## hexagonal Hf$_3$Nb$_2$Si$_3$ (P6$_3$/mcm)
r2SCAN results
mean atomic volume: 17 A^3/atom

## orthorhombic Hf$_5$Ge$_4$ (Pnma)
r2SCAN results
shear modulus of elasticity: 80 GPa
Young's modulus (Y): 201 GPa

## monoclinic NaGdPd$_{14}$S$_{16}$ (C2)
r2SCAN results
mean atomic volume: 18 A^3/atom

## MnPt2Cu (P4/mmm)
r2SCAN results
shear modulus of elasticity: 81 GPa
Young's modulus (Y): 214 GPa

## hexagonal VS (vanadium(II) sulfide) (P6$_3$/mmc), interstitial He
r2SCAN results
binding energy E$_b$ of one inserted He atom: -2.39 eV
volume occupied by a single inserted He atom: 9.6 Å3
change in total magnetic moment of the cell on adding one He atom: 0.00 μB

## cubic IrSnSb (F$\bar{4}$3m)
r2SCAN results
E$_f$: -0.2 eV atom⁻¹

## hexagonal diamond elemental silicon
HSE06 with spin-orbit coupling results
theoretical band-gap energy: 0.9 eV
experiment: band gap 1.2 eV (4-layer polytype, optical transmission)

## triclinic Ca$_4$AlSi$_3$ (P$\bar{1}$)
r2SCAN results
shear modulus of elasticity: 40 GPa
Young's modulus (Y): 95 GPa

## perovskite SmTiO$_3$
r2SCAN results
ρ: 6.85 g/cm³
energy relative to competing phases: 6 meV atom⁻¹

## KNaPb4Bi2Se4S4 (P2/m)
r2SCAN results
shear modulus of elasticity: 22 GPa
Young's modulus (Y): 56 GPa

## orthorhombic CdZn$_3$O$_4$ (Pmn2$_1$), (120) slab
r2SCAN results
γ$_{surf}$: 1.1 J m⁻²

## ε-copper(I) antimonide
PBEsol results
magnetic moment: 0.0 μB per atom